First-principles data

RbInSiTe$_{4}$ (space group P2$_{1}$/m) by r2SCAN+rVV10 => volume per atom 36.9 Å3/atom
MgZrTi$_{3}$S$_{8}$ (space group R$\bar{3}$m) by r²SCAN => volume per atom 20.3 Å3/atom
Ti2VRh (space group P4/mmm) by r²SCAN => volume per atom 15.0 Å3/atom
manganese(IV) fluoride (space group C2/c) by r2SCAN+U+rVV10 => volume per atom 11.4 Å3/atom
Sc$_{3}$GeN (space group P4/mbm) by r²SCAN => volume per atom 16.5 Å3/atom
CeVSbO$_{6}$ (space group P$\bar{3}$1c) by r2SCAN+U => volume per atom 12.7 Å3/atom
PuZn$_{3}$P$_{3}$ (space group Cmcm) by r²SCAN => volume per atom 19.5 Å3/atom
hydrogen bromide phase III by r2SCAN+rVV10 => volume per atom 21.5 Å3/atom [observed: volume 23.36 Å³/atom (diffraction)]